SG4 run on GeSi3 [R-3, rhombohedral] finished: volume = 18.3 Å³/atom
DFT-HSE06 run on La6InAgZn4 [I4/mmm], -1.2% uniaxial strain along [001] finished: volume = 27.8 Å³/atom
AM05 run on Ca3Ag2Al [P4/mmm] finished: volume = 24.3 Å³/atom
r2SCAN+SOC run on Y3AuAl3Si2 [P-62m] finished: volume = 19.7 Å³/atom
r2SCAN-L run on YbAgRuSi2 [F222, orthorhombic] finished: volume = 17.4 Å³/atom
Stillinger-Weber (force field) run on CdHgZn2Te4 [P-42m] finished: volume = 31.0 Å³/atom
DFT-HSE06 run on RhCuTe4 [P2/m, monoclinic], under 4 GPa pressure finished: volume = 23.3 Å³/atom
DFT-PBEsol run on cubic CsHgCl3 [Pm-3m, cubic] (remark: doubtful) finished: volume = 29.4 Å³/atom; vs experiment: volume 32.20 Å³/atom (diffraction)
DFT-HSE06 run on GeSi5C5Sn [P3m1, trigonal], -0.8% biaxial strain parallel to (0001) finished: volume = 12.3 Å³/atom
DFT-PBEsol run on Cr2InB2 [Cmmm, orthorhombic] finished: volume = 10.6 Å³/atom
DFT-PBEsol run on Au2CdI4 [I-42m, tetragonal] finished: volume = 35.0 Å³/atom
MEAM (force field) run on Mn2FeNi [Pmm2], at 4 GPa finished: volume = 11.6 Å³/atom